{"compound": "Li3Cl2At", "space_group": "Imm2", "system": "under biaxial strain of -2.4% in the (001) plane", "method": "GGA-PBEsol", "volume [Å³/atom]": 24.1}
{"compound": "ordered In0.5Al0.5Sb", "space_group": "Pmn2_1", "method": "PET-OMAD-S (machine-learned potential)", "volume [Å³/atom]": 31.7}
{"compound": "ordered MgMnSi0.5Ge0.5", "space_group": "Imma", "method": "HSE", "remark": "not the ground state", "volume [Å³/atom]": 18.4}
{"compound": "SrCdSn2O6", "space_group": "R3", "method": "PET-OMAD-S (machine-learned potential)", "volume [Å³/atom]": 13.8}
{"compound": "L12 CrPt3", "space_group": "Pm-3m", "system": "+2.25% biaxial strain in the (110) plane", "method": "GGA-PBEsol", "volume [Å³/atom]": 14.8, "experiment": "unstrained CrPt3 (Pm-3m): volume = 14.52 Å³/atom (diffraction)"}
{"compound": "beta-ZrSi", "system": "under biaxial strain of +3% in the (010) plane", "method": "MACE-MPA-0 (machine-learned potential)", "volume [Å³/atom]": 18.5, "experiment": "unstrained ZrSi (Cmcm): volume = 17.49 Å³/atom (diffraction)"}
{"compound": "Ba2HfOS3", "space_group": "Immm", "method": "r²SCAN", "volume [Å³/atom]": 24.3}
{"compound": "Pb2ZrTaO6", "space_group": "R3m", "method": "SevenNet-0 (machine-learned potential)", "volume [Å³/atom]": 14.4}